BaCaAg2Sn2 [Imm2] (-1.5% biaxial strain in the (100) plane) was studied in r²SCAN, where its calculated bandgap equals 0.00 eV.

Within r²SCAN+rVV10, Ti2SSeTe2 [Pm] (on the lattice of Hf2SSeTe2) (remark: doubtful: the gap is so narrow that the bands may be crossed or inverted) is found to have a calculated bandgap of 0.03 eV.

Within DD-r²SCANH, Mg2CdHgSe4 [Pm] is found to have a calculated bandgap of 2.29 eV.

Within HSE, Ga5As4Sb [R3m] is found to have a calculated bandgap of 0.44 eV.

Within LDA (VWN), FeSi-type ruthenium monosilicide [P2_13] (+0.5% uniaxial strain along [110]) is found to have a calculated bandgap of 0.19 eV. In the lab, unstrained RuSi (P213) shows a band gap of 0.26 eV (electrical transport).

Sc3Se [Cmcm] was studied in WC, where its calculated bandgap equals 0.00 eV.

In3Al2P5 [R3m] was studied in r²SCAN+D3(BJ)-ATM, where its calculated bandgap equals 1.57 eV. When In3Al2P5 (alloy, P63mc) is measured, the band gap is 2.23 eV (nanostructure, 300 K, photoluminescence).

Within rev-vdW-DF2, AuLa2 [Immm] is found to have a calculated bandgap of 0.00 eV.

Within DSH+SOC, K2MgZnSTe2 [Cm] is found to have a calculated bandgap of 3.63 eV.

Within r²SCAN, Be3Cd3Se4Te2 [P3m1] is found to have a calculated bandgap of 0.85 eV.

GaInNb4C2 [P-6m2] was studied in HSE, where its calculated bandgap equals 0.00 eV.

Cu2V3 [I4/mmm] (at 3 GPa) was studied in GGA-PBEsol, where its calculated bandgap equals 0.00 eV.

YSH [P-6m2] (-1.6% biaxial strain in the (11-20) plane) was studied in HSE, where its calculated bandgap equals 2.40 eV.

Within PBEsol+D3(BJ), silicon monophosphide [R-3m] is found to have a calculated bandgap of 0.00 eV. Experimentally, SiP (Cmc21) has a band gap of 1.71 eV.

Within PBEsol+DMFT, AgNiMg2 [Fm-3m] (on the lattice of Mg2PtAg) is found to have a calculated bandgap of 0.00 eV.

seleninyl difluoride [Pca2_1] was studied in HSE06+D3(BJ), where its calculated bandgap equals 5.69 eV.

Within HSE, MgTe [F-43m] (+1.6% biaxial strain in the (001) plane, other dimensions held) is found to have a calculated bandgap of 3.08 eV. Experimentally, unstrained MgTe (F-43m) has a band gap of 3.6 eV.

Within rVV10, ZrHf3Se6Te2 [P2/m] is found to have a calculated bandgap of 0.00 eV.

Within r²SCAN, Na4H2ClBr [P2/m] (at 6 GPa) is found to have a calculated bandgap of 4.69 eV.

Within M06-SX, SnGe3C2 [P3m1] (at 2.5 GPa) is found to have a calculated bandgap of 0.00 eV.

HgGaAlTeSe3 [P1] was studied in HSE, where its calculated bandgap equals 1.98 eV.

Within HSE12, InAl3N4 [Amm2] is found to have a calculated bandgap of 3.56 eV.

1T-hafnium(IV) selenide [P-3m1] (at 1.5 GPa) was studied in PBE0, where its calculated bandgap equals 1.72 eV. In experiments on HfSe2 (1T octahedral layered, P-3m1) at ambient pressure, the band gap is 1.13 eV.

Hg4MgSe4Te [I-4m2] (+1.2% biaxial strain in the (001) plane) was studied in HSE, where its calculated bandgap equals 0.27 eV.